antimony(III) oxyfluoride (SbOF) [P2<sub>1</sub>2<sub>1</sub>2<sub>1</sub>]
functional: r2SCAN+D4
net magnetization: 0.0 Bohr magnetons per atom

trifluorosulfonium tetrafluoroborate ((SF<sub>3</sub>)(BF<sub>4</sub>)) [P6<sub>3</sub>mc], (11-20) surface plane
functional: r2SCAN+D3
surface energy σ: 0.1 J/m²

CaY<sub>3</sub>O<sub>2</sub>N<sub>2</sub> [I4/mmm]
functional: r2SCAN, for the best-conducting or the mean polarisation
lowest plasmon energy (best-conducting or mean polarization): 2.00 eV

K<sub>2</sub>Cu<sub>2</sub>TiS<sub>4</sub> [P4<sub>2</sub>/mcm], gap: HSE06
functional: r2SCAN+rVV10 with the gap of HSE06, with independent particles
largest principal value of the long-wavelength refractive index n<sub>∞</sub>: 2.38
WDD single-effective-oscillator energy E<sub>o</sub>: 5.4 eV

Sr<sub>3</sub>Ca<sub>2</sub>YAlSn<sub>5</sub>O<sub>18</sub> [P3]
functional: r2SCAN with the gap of HSE06, with independent particles
largest principal value of the long-wavelength refractive index n<sub>∞</sub>: 1.86
WDD single-effective-oscillator energy E<sub>o</sub>: 10.3 eV

HgZn<sub>2</sub>Te<sub>3</sub> [Cc]
functional: HSE06
calculated band-gap energy: 1.4 eV

Mn3Co3Ge2As [P-62m], (11-20) surface
functional: r²SCAN
surface energy σ: 1.6 J/m²

TaIrSi [Pnma]
functional: r²SCAN
K<sub>0</sub>: 279 GPa

Sr<sub>4</sub>In<sub>2</sub>S<sub>5</sub> [R-3m]
functional: HSE06
calculated direct gap E<sub>g</sub>^dir: 1.96 eV

Li3NiIr5Zn [Amm2], (104) surface, no spin
functional: r²SCAN
surface energy σ: 1.6 J/m²

(111) Na<sub>8</sub>CaPd surface [Cmcm]
functional: r²SCAN
surface energy σ: 0.3 J/m²

ScSe<sub>2</sub> [C2/m]
functional: r²SCAN
K<sub>0</sub>: 44 GPa

ordered Cd<sub>0.25</sub>Zn<sub>0.75</sub>Sb<sub>2</sub> [P2<sub>1</sub>]
functional: r2SCAN+rVV10
calculated band-gap energy: 0.9 eV

RbBiS2 [R-3m]
functional: r²SCAN
optical dielectric constant: 6.84
frequency of the lowest-lying optic mode at the zone centre: 46 1/cm
maximum zone-center phonon frequency with LO-TO splitting: 263 1/cm
average polar-mode frequency ⟨ω⟩: 57 1/cm

HgAl2S2 [P-6m2]
functional: r2SCAN+rVV10
K<sub>0</sub>: 29 GPa

Ni<sub>4</sub>O<sub>5</sub> [I4/m]
functional: r²SCAN
atomic volume: 10 Å^3/atom

Ho<sub>5</sub>Al<sub>4</sub> [P6<sub>3</sub>/mcm]
functional: r²SCAN
remark: 4f moments left out
net magnetization: 0.0 Bohr magnetons per atom

ordered K<sub>0.5</sub>Na<sub>0.5</sub>ZnAs [P-3m1], wavelength: 630, thickness: 600, diameter: 10, bias: 0.5, gap: HSE06, bands: semilocal
functional: a photodiode's simulation (drift-diffusion, with HSE06's gap and AMSET on r2SCAN's bands)
PD bandwidth: 54.73 GHz
QE (λ = 630 nm): 100 %
η × f<sub>3dB</sub>: 54.70 GHz
J<sub>sat</sub>: 5361.8 A/cm²

Hf<sub>4</sub>C<sub>3</sub>F<sub>2</sub> [P-3m1]
functional: r²SCAN
net magnetization: 0.0 Bohr magnetons per atom

TiSnO3 [I4/m]
functional: r²SCAN
ΔH<sub>f</sub>: -2.5 eV per atom

Sc<sub>3</sub>Zr<sub>5</sub>N [P3m1], start: r²SCAN
functional: G₀W₀@r2SCAN
hot-electron lifetime at 2 eV (G0W0): 4.2 fs
inelastic mean free path (IMFP) of 2 eV electrons from G₀W₀: 0.7 nm
quasihole lifetime at 2 eV from one-shot GW: 1.8 fs
hole IMFP at 2 eV (G0W0): 0.4 nm
inelastic mean free path (IMFP) of 5 eV electrons from G₀W₀: 0.2 nm

cesium lead fluoride (CsPbF<sub>3</sub>) [R3c]
functional: r2SCAN+rVV10
atomic volume: 21 Å^3/atom
measured: volume = 21.84 Å³/atom (diffraction)

AgTe [Fm-3m]
functional: r2SCAN+rVV10
ρ<sub>calc</sub>: 8.07 g/cm³
decomposition energy (negative if stable): 37 meV per atom
cohesive energy: 2.86 eV per atom
electronic density of states at the Fermi level N(E<sub>F</sub>): 0.51 per eV per atom
measured: AgTe (empressite, Pnma): density = 7.61 g/cm³

PtZnSn [F-43m]
functional: r²SCAN
net magnetization: 0.0 Bohr magnetons per atom